{"compound": "orthorhombic BaMg2SeS2", "space_group": "Immm", "method": "r²SCAN", "electron effective mass [electron masses]": 0.43}
{"compound": "orthorhombic ReNi2", "space_group": "Cmcm", "method": "HSE06", "lowest optical phonon at the zone centre (negative if imaginary) [cm⁻¹]": 123.2}
{"compound": "Mo2GeSi3", "space_group": "Amm2", "method": "GGA-PBEsol", "bulk modulus [GPa]": 209}
{"compound": "cubic Ba2HfPtO6", "space_group": "Fm-3m", "method": "mBJ", "calculated smallest direct gap [eV]": 2.457}
{"compound": "tetragonal In2Ni2BiSb", "space_group": "P-4m2", "method": "r²SCAN", "volume [Å³ per atom]": 21}
{"compound": "Sc3InN4", "space_group": "Pm-3m", "system": "-3% uniaxial strain along [111], other dimensions held", "method": "mTASK", "calculated smallest direct gap [eV]": 1.549}
{"compound": "tetragonal HfIr2Cu", "space_group": "I4/mmm", "system": "lattice fixed to that of TaIr2Cu", "method": "LDA", "density of states within about 0.2 eV of the Fermi level [states/eV per atom]": 0.664, "mean Fermi velocity [10⁵ m/s]": 4.256}
{"compound": "CdZn2In2O6", "space_group": "R3m", "system": "+3% biaxial strain in the (11-20) plane, other dimensions held", "method": "HSE06", "remark": "without LO-TO splitting", "highest zone-center phonon [cm⁻¹]": 630}
{"compound": "orthorhombic SrIrRh", "space_group": "Imma", "method": "GGA-PBEsol", "bulk modulus [GPa]": 145}
{"compound": "tetragonal MgGa2SiN4", "space_group": "I-42m", "method": "LC-ωPBE", "calculated smallest direct gap [eV]": 9.847}
{"compound": "rhombohedral MgHfF6", "space_group": "R-3", "method": "revPBE0+SOC", "lowest optical phonon at the zone centre (negative if imaginary) [cm⁻¹]": 38.28}
{"compound": "Si5GeSn4", "space_group": "I-4m2", "system": "at 2 GPa", "method": "PBEsol+D3(BJ)", "volume [Å³ per atom]": 25}
{"compound": "XA-type Fe2CoSi", "method": "PET-OMat-S (machine-learned potential)", "volume [Å³ per atom]": 11}
{"compound": "orthorhombic In2Al2N3P", "space_group": "Pmm2", "method": "TM", "formation energy [eV per atom]": -0.4}
{"compound": "TiMo7", "space_group": "P4/mmm", "system": "-3% biaxial strain in the (001) plane", "method": "PET-OMat-S (machine-learned potential)", "volume [Å³ per atom]": 15}
{"compound": "Zn3CdSTe3", "space_group": "Cm", "method": "GGA-PBEsol", "longitudinal speed of sound in a polycrystal [km/s]": 3.853, "transverse speed of sound in a polycrystal [km/s]": 2.008, "elastic Debye temperature [K]": 223.3}
{"compound": "orthorhombic Ca3Ni2O5", "space_group": "Immm", "method": "WC", "density of states within about 0.2 eV of the Fermi level [states/eV per atom]": 0.471, "spin polarisation near the Fermi level [%]": -54.96, "largest spin moment on one atom [μB]": 0.278}
{"compound": "hexagonal Al4SiC4", "system": "(0001)-plane biaxial strain: -0.75%", "method": "DD-PBE0", "calculated band gap [eV]": 1.9, "expt.": "unstrained Al4SiC4 (hexagonal wurtzite-type Al4SiC4, P63mc): band gap 2.5 eV (phase modulated spectroscopic ellipsometry)"}
{"compound": "tetragonal Zn2GeSiN4", "space_group": "I-42m", "method": "TM", "electron effective mass [electron masses]": 0.24}
{"compound": "CaZn2Ge2", "space_group": "C2/m", "system": "on the lattice of SrZn2Ge2", "method": "GGA-PBEsol", "remark": "doubtful", "Drude plasma energy (mean over directions) [eV]": 2.199}
{"compound": "monoclinic Sr2MnZnO2Te2", "space_group": "Cm", "method": "PET-OMat-S (machine-learned potential)", "bulk modulus [GPa]": 46}
{"compound": "rhombohedral BaRhCu2", "space_group": "R-3m", "method": "HSE03+SOC", "density of states within about 0.2 eV of the Fermi level [states/eV per atom]": 0.395, "mean Fermi velocity [10⁵ m/s]": 5.877}
{"compound": "trigonal MgCd3STe3", "space_group": "P3m1", "method": "PBE0+SOC", "calculated smallest direct gap [eV]": 1.976}
{"compound": "hexagonal ordered LaCl1.5I1.5", "space_group": "P-6", "method": "PET-MAD-S 1.6 (machine-learned potential)", "bulk modulus [GPa]": 31}